DFT results

PET-OMat-S+D3(BJ) (machine-learned potential) predicts that Ba₃SrNb₂O₉ in P6₃/mmc, hexagonal ((0001) in-plane biaxial strain of -2.25%) has a volume of 16.4 Å³/atom. In experiments on unstrained Ba3SrNb2O9 (P63/mmc), the volume is 16.33 Å³/atom (diffraction).

DFT (LDA) gives Sc2InGaO6 in P-6m2 a volume of 11.7 Å³/atom.

PET-OMat-S (machine-learned potential) gives N-phase NaNbO₃ a volume of 12.6 Å³/atom. When it is measured, the volume is 11.93 Å³/atom (84 K, diffraction).

DFT (r2SCAN) gives In₃PAs₂ in Pmm2, orthorhombic ((001) in-plane biaxial strain of +2%) a volume of 28.0 Å³/atom.